Task: estimate the GGA-PBEsol result for RuIr (space group R-3m).
Answer: average volume per atom 13.7 Å³/atom

Task: estimate the MACE-MPA-0 (machine-learned potential) result for Co2NiSi6 (space group P-3m1).
Answer: average volume per atom 13.1 Å³/atom

Task: estimate the PBE+D3(BJ) result for S (space group C2).
Answer: average volume per atom 23.8 Å³/atom
As measured, S (Fddd) has a volume of 25.52 Å³/atom (diffraction).

Task: estimate the PET-MAD-S 1.6 (machine-learned potential) result for In4Al4P4Sb3As (space group R3m).
Answer: average volume per atom 26.6 Å³/atom